Computed values

TaTiScO6 [P-31c, #163] | DFT-PBEsol | reciprocal of the direction-averaged inverse hole effective mass 1.113 m0 | VRH shear modulus G 91.47 GPa | VRH Young's modulus 235.3 GPa | stiffness matrix element C11 360.2 GPa | stiffness matrix element C12 162.8 GPa
ordered Mg0.25Cd0.75S0.875Se0.125 [P3m1, #156] | GLLB-SC | reciprocal of the direction-averaged inverse hole effective mass 0.552 m0
C10H7F2N3O [P-1, #2] | HSE06+D3 | atomic volume 10 Å³/atom; vs observed: volume = 10.66 Å³/atom (294 K, diffraction)
ordered GaGeTe0.75S0.25 [Pm, #6] | rev-vdW-DF2 (remark: doubtful: the gap is so narrow that the bands may be inverted) | conduction-band effective mass 0.11 m0